First-principles data

Q: What does r2SCAN meta-GGA give for Mg₃YCu₄ intermetallic (P4/mmm, tetragonal)?
A: The density of states within about 0.2 eV of the Fermi energy is 0.456 states/eV per atom.

Q: What does SOGGA give for the zirconium copper sulfide ZrCu₃S₄ (P4̄3m, cubic) (on the lattice of TiCu3S4) (remark: doubtful: the average over energy may be far from the value at the Fermi level itself, and can even change the other way)?
A: The density of states within about 0.2 eV of the Fermi energy is 0.858 states/eV per atom.

Q: What does PET-OMat-S (machine-learned potential) give for Zr₂Co₂Ag intermetallic (Immm, orthorhombic) (+1.5% biaxial strain in the (001) plane)?
A: The lowest ω_opt(Γ) (< 0 if imaginary) is 100.9 1/cm.

Task: estimate the PET-OMat-S (machine-learned potential) result for the lead cadmium tin selenide PbCdSn₂Se₄ (C2/m, monoclinic).
Answer: lowest ω_opt(Γ) (< 0 if imaginary) 24.63 1/cm

Task: estimate the GGA-PBEsol result for Hg1 Li2 S3 Se1 Si1 (Cm, monoclinic).
Answer: ΔHf -0.8 eV atom⁻¹

Q: What does r2SCAN+D3(BJ)-ATM give for the lithium rhodium sulfide LiRhS₂ (P3̄m1, trigonal)?
A: The average electron effective mass is 0.60 mₑ.

Q: What does SCAN+rVV10 give for As1 Ge1 Rb1 (P3m1, trigonal)?
A: The ΔHf is -0.3 eV atom⁻¹.

Q: What does GGA-PBEsol give for In2S3 (Imm2) (+1% uniaxial strain along [100])?
A: The mean atomic volume is 26 A^3/atom.
In the lab, unstrained In2S3 (R-3c) shows a volume of 21.83 Å³/atom (diffraction).

Task: estimate the rVV10 result for Sc₂ZnAl intermetallic (Fm3̄m, cubic).
Answer: calculated energy band gap 0.0 eV

Q: What does GGA-PBEsol give for Y₃AgAuIn intermetallic (I4/mmm, tetragonal)?
A: The density of states within about 0.4 eV of the Fermi energy is 0.764 states/eV per atom, the GH is 32.62 GPa, the Young's modulus (Voigt–Reuss–Hill average) is 85.86 GPa, the largest normal-mode wavenumber at the simulation cell's Brillouin-zone center is 176.7 1/cm, the formation energy referenced to the P4/mmm phases of Y₃Ag₂In and Y₃Au₂In is -3.238 meV atom⁻¹ and the polycrystalline Poisson's ratio ν (Hill average) is 0.316.

Q: What does SG4 give for the calcium magnesium selenide CaMg₂Se₃ (Immm, orthorhombic)?
A: The calculated energy band gap is 2.1 eV.

Q: What does r2SCAN meta-GGA give for La₂RhAu intermetallic (R3m, rhombohedral)?
A: The density of states within about 0.2 eV of the Fermi energy is 0.554 states/eV per atom, the average vF is 3.277 10⁵ m/s, the direction-averaged Drude plasma frequency is 2.534 eV, the ħω_p,ab is 2.592 eV, the free-carrier plasma energy in the c direction is 2.416 eV and the direction-averaged ρλ is 30.50 10⁻¹⁶ Ω m².